DFT results

crystal, symmetry, system, theory, remark, result, lab value
2H-TaS2, P63/mmc, "sheet, 2 layers", vdW-DF-cx, -, density of electronic states g(E) within roughly 0.2 eV on either side of the Fermi level 0.756 states/eV per atom, -
ReNCl4, I4, "Tc dopant on a Re site, 1 in 4", rev-vdW-DF2, -, computed widest gap in the density of states around EF 1.137 eV; computed energy of the lowest unoccupied state relative to the highest occupied state 0.632 eV, -
ZrTi2FeNi2, P21/m, -, MACE-MPA-0 (machine-learned potential), doubtful, mean atomic volume 15 Å3/atom, -
Pb3CdTe4, C2/m, -, GGA-PBE, -, computed lowest direct band-gap energy E_dir 1.047 eV, -
Sn3PbSe4, Pm-3m, -, DFT-LDA, -, mean atomic volume 26 Å3/atom, -
SnGeSb2Se2Te3, Cm, -, GGA-PBEsol, -, mean Ge–neighbor distance (6 nearest neighbors) 2.909 Å; mean Sn–neighbor distance (6 nearest neighbors) 3.042 Å, -
InAl5N6, C2/m, -, GGA-PBE, doubtful, harmonic mean of the directional hole effective masses 1.022 m_e, -
PbSe, Cmcm, "2D slab, 3 layers", HSE06@PBE, -, E_vac − E_VBM 4.8 eV, -
GaAlBAs3 (11-20) surface, P3m1, 3.8 Å film, r²SCAN, -, E_surf 0.5 J m-2, -
α-Al2O3, R-3c, "(0001) surface, 4.3 Å film", SevenNet-l3i5 (machine-learned potential), -, E_surf 1.6 J m-2, "Al2O3 (R-3c): mean surface energy 1 J/m² (from equilibrium with liquid nickel, sessile drop)"
Co2Ag2Si3Ge, Pm, -, PET-OMat-S (machine-learned potential), -, isotropic shear modulus μ (Hill approximation) 39.83 GPa; E_VRH 106.7 GPa; highest zone-center phonon frequency of the computed cell 361.3 1/cm, -
alpha-CuAlCl4, -, "Hg dopant on an Al site, 1 in 4", GGA-PBEsol, -, c-axis length 9.640 Å; average of the 4 shortest interatomic distances from the doping site 2.499 Å; ΔV_atom/V_atom 4.601 %, -
hexagonal diamond Si, -, -, GFN1-xTB (tight binding), -, bulk elastic modulus 83 GPa, "Si (diamond, Fd-3m): bulk modulus 97.7 GPa (0 K)"
SC16 AlAs (001) surface, -, 3.5 Å film, r²SCAN, -, E_vac − E_VBM 5.9 eV, AlAs (F-43m): ionisation energy 6 eV
In3Al2As4Sb (11-20) surface, R3m, 8.6 Å film, PBE+D3, -, computed lowest direct band-gap energy E_dir 1.124 eV, -
NbP, I41md, "W dopant on a Nb site, 1 in 18", PET-OMat-S (machine-learned potential), -, substitutional energy 1.1 eV, -
R8 Ge (10-10) surface, -, "6.5 Å film, hydrogen-capped", GGA-PBE, -, computed Eg 0.8 eV, -
CuBiOTe, P4/nmm, -, GGA-PBE, doubtful: it includes the strain energy of another functional's geometry, ΔEf -0.5 eV atom⁻¹, -
ordered W0.5Mo0.5Se2, C2/m, "2D slab, 2 layers", PBE+D3(BJ), -, cleaving energy 0.6 J m-2, -
SnGeS3, P21/c, -, rev-vdW-DF2, -, mean atomic volume 24 Å3/atom, volume 24.47 Å³/atom (diffraction)
SiC, I-4m2, "P substituting for C, under +1% of biaxial strain in the (001) plane, 1 in 16", GGA-PBE, -, substitutional energy 1.9 eV, -
ordered In0.5Ga0.5As, -, "(100)-oriented film, about 12 Å thick ({11-20} on the underlying hexagonal axes)", r²SCAN, -, electron affinity (EA) 3.9 eV, -
GaP, P3m1, -, GGA-PBE, -, unit-cell parameter a 3.883 Å; c-axis length 6.391 Å, -
ordered Sc0.25In0.75N, Pm-3m, -, MS2, -, mean atomic volume 12 Å3/atom, -